DFT results

[r2SCAN] ReB2-type manganese diboride: maximum atomic magnetic moment μ_max = 0.63 Bohr magnetons, μ_0M_s = 0.00 T, absolute value of the spin polarization at EF = 0.00 %, min(E_non-FM) − EFM = -12 meV per magnetic atom [experiment: MnB2 (AlB2 type, P6/mmm): saturation moment per atom = 0.0833 μB (bulk magnetic measurements); MnB2 (P6/mmm): ordered moment = 2.6 μB (powder, for Mn, neutron diffraction)]
[r2SCAN] monoclinic iron palladium (P2/m, No. 10): maximum atomic magnetic moment μ_max = 3.28 Bohr magnetons, μ_0M_s = 1.45 T, absolute value of the spin polarization at EF = 59 %, min(E_non-FM) − EFM = 49 meV per magnetic atom [experiment: FePd (CuAuI type, P4/mmm): ordered moment = 2.85 μB (for Fe); FePd (L1_0, P4/mmm): saturation magnetisation = 1.382 T (298 K)]
[r²SCAN+U+rVV10] KNa3Ni8Co4O16 (Cmmm): maximum atomic magnetic moment μ_max = 1.66 Bohr magnetons, μ_0M_s = 0.00 T, min(E_non-FM) − EFM = -101 meV per magnetic atom
[r²SCAN+U] fluorite-type cobalt fluoride: maximum atomic magnetic moment μ_max = 2.71 Bohr magnetons, μ_0M_s = 0.00 T, min(E_non-FM) − EFM = -10 meV per magnetic atom [experiment: CoF2 (rutile, P42/mnm): ordered moment = 2.57 μB (powder, for Co, neutron diffraction)]
[r2SCAN] LiMgAl4V6O16 (C2221): maximum atomic magnetic moment μ_max = 1.79 Bohr magnetons, μ_0M_s = 0.00 T, min(E_non-FM) − EFM = -65 meV per magnetic atom
[r2SCAN] cubic SrLaV2O6 (Fm-3m, No. 225): maximum atomic magnetic moment μ_max = 1.06 Bohr magnetons, μ_0M_s = 0.00 T, absolute value of the spin polarization at EF = 0.00 %, min(E_non-FM) − EFM = -54 meV per magnetic atom
[r²SCAN+U+rVV10] monoclinic copper germanate (C2/m, No. 12): maximum atomic magnetic moment μ_max = 0.74 Bohr magnetons, min(E_non-FM) − EFM = -11.6 meV per magnetic atom
[r²SCAN+rVV10] trigonal chromium ditelluride (P3m1, No. 156): maximum atomic magnetic moment μ_max = 3.15 Bohr magnetons, μ_0M_s = 0.05 T, absolute value of the spin polarization at EF = 1 %, min(E_non-FM) − EFM = -12.7 meV per magnetic atom [experiment: CrTe2 (P-3m1): saturation moment per atom = 0.5667 μB]